Simulation summary

Calculations on the (010) SnGe surface in No. 44 (13.1 Å film, hydrogen-capped) with DFT (PBEsol) (remark: doubtful: the gap is so narrow that the bands may be crossed or inverted) yield a calculated direct band gap of 0.144 eV. Calculations on r-BN with hybrid DFT (HSE06) yield a calculated direct band gap of 6.117 eV. As measured, BN (hexagonal (h-BN), P63/mmc) has a smallest direct gap of 6.4 eV (film, 300 K, photocurrent spectroscopy).